| crystal | space group | case | method | remark | volume [Å3/atom] | lab value |
|---|---|---|---|---|---|---|
| Mn₂NiIn₃ | P4/mmm, no. 123 | (110)-plane biaxial strain: +3% | PBEsol | - | 17 | - |
| La₄Pt₃Au | Pmm2, no. 25 | - | LDA | - | 24 | - |
| Ag₂GeSSe₂ | Cmc2₁, no. 36 | - | PET-MAD-S 1.6 (machine-learned potential) | - | 24 | - |
| Au₂Al₂C₃ | R3m, no. 160 | - | PET-MAD-S 1.6 (machine-learned potential) | - | 13 | - |
| MnTe₂ (manganese ditelluride) | P6₃mc, no. 186 | - | rev-vdW-DF2 | - | 25 | MnTe2 (Pa-3): volume 27.89 Å³/atom (diffraction) |
| Li₂TeCl₆ | P-31m, no. 162 | +4.5% uniaxial deformation along [1-100] | PBEsol+D3(BJ) | - | 22 | - |
| Hf₃Sn₅C₄S₂O₂ | Pm, no. 6 | - | MACE-MPA-0 (machine-learned potential) | doubtful: it relaxed to a cell whose proportions differ from the given one's by over 8% | 18 | - |
| CrSn₂O₆ | P4₂/mnm, no. 136 | - | LAK | - | 11 | - |
| Al₅InP₂As₄ | P3m1, no. 156 | +2% uniaxial deformation along [1-100] | PBEsol | - | 23 | - |
| Sr2OSe | P4/nmm | - | r²SCAN | - | 25 | - |
| MgIr₂Sn₂ | Pmmn, no. 59 | - | PBEsol | - | 19 | - |
| Au₂CdPbS₃Te | Cm, no. 8 | - | HISS | - | 27 | - |
| CdS (cadmium(II) sulfide) | R3m, no. 160 | -3% uniaxial deformation along [1-100] | LDA | - | 23 | unstrained CdS (F-43m): volume 24.81 Å³/atom (diffraction) |
| NdBiTe | P4/nmm, no. 129 | - | r²SCAN | - | 32 | - |
| Ti₃Pt | Pm-3m, no. 221 | - | r²SCAN | - | 16 | Ti3Pt (Pm-3n): volume 15.91 Å³/atom (diffraction) |
| Co₂P₂O₇ (cobalt(II) pyrophosphate) | P2₁/c, no. 14 | - | PET-OMat-S (machine-learned potential) | - | 11 | volume 10.95 Å³/atom (diffraction) |